First-principles data

- KTP-type thallium titanyl phosphate: r²SCAN+rVV10 lattice constant a 12.893 Å, lattice constant b 6.473 Å, lattice constant c 10.518 Å; vs observed: a = 12.906, b = 6.468, c = 10.519 Å (293 K, diffraction, on the paper's own axes)
- Cu2NiSn in Fm-3m: vdW-DF-cx lattice constant a 5.995 Å; vs observed: a = 5.958 Å (Cu2MnAl type)
- C15 V2Ta in Fd-3m, no. 227: LDA lattice constant a 6.986 Å; vs observed: a = 7.16 Å (MgCu2 type, neutron diffraction)
- FeB-type hafnium monosilicide: r²SCAN lattice constant a 6.868 Å, lattice constant b 3.772 Å, lattice constant c 5.226 Å; vs observed: a = 6.889, b = 3.772, c = 5.223 Å (diffraction, on the paper's own axes)